Calculated properties

r2SCAN run on CdGa2Se4 in P-42m, on the lattice of MgGa2Se4 (remark: without LO-TO splitting) finished: highest optical phonon frequency at Γ = 272 cm⁻¹ [measured: unstrained CdGa2Se4 (I-4): highest zone-centre phonon = 257 cm⁻¹ (single crystal, room-temperature Raman)]